Calculated properties

[DD-r²SCANH] Mg4KP3 (R-3m, rhombohedral): computed smallest direct gap = 2.728 eV
[DFT-PBEsol] Ga2Ba3O6 (I4/mmm, tetragonal): volume = 15.2 Å³/atom
[optB86b-vdW] Al2RhPt2Ru (P-4m2, tetragonal): volume = 16.9 Å³/atom
[optB88-vdW] Nb5Ir (Cmmm): computed band gap = 0.00 eV
[r²SCAN+D3(BJ)-ATM] MgCaBa (I4mm, tetragonal), +1% biaxial strain in the (110) plane: density of states within about 0.2 eV of the Fermi level = 1.051 states/eV per atom, mean Fermi velocity = 3.388 10⁵ m/s, energy relative to the unstrained cell = 1.140 meV/atom, mean in-plane stress, positive in tension = 0.397 GPa
[PBEsol+SOC] Al3CdN (Pm-3m, cubic) (remark: doubtful): density of states within about 0.2 eV of the Fermi level = 0.590 states/eV per atom
[SevenNet-0 (machine-learned potential)] Ba2H3Cl (P-3m1, trigonal): elastic constant C44 = 27.34 GPa, Poisson's ratio (Hill average) = 0.304, longitudinal speed of sound in a polycrystal = 4.097 km/s, transverse speed of sound in a polycrystal = 2.175 km/s, elastic Debye temperature = 262.0 K
[HISS] Ga2Zr (P6/mmm, hexagonal): volume = 17.5 Å³/atom; vs measured: Ga2Zr (Cmmm): volume 17.69 Å³/atom (diffraction)
[DFT-PBEsol] ordered Sn0.5Ge2.5C (Cmm2, orthorhombic): energy of formation = 0.57 eV/atom
[HSE06+D3(BJ)] Al4GaInTe6 (Cm, monoclinic): volume = 29.9 Å³/atom
[optB86b-vdW+U] PdV2BaO8 (P-3, trigonal): hole mass (harmonic mean over directions) = 2.366 m_e
[hybrid DFT (HSE06)] BeZn4S4Te (R3m): mean electron mass = 0.21 m_e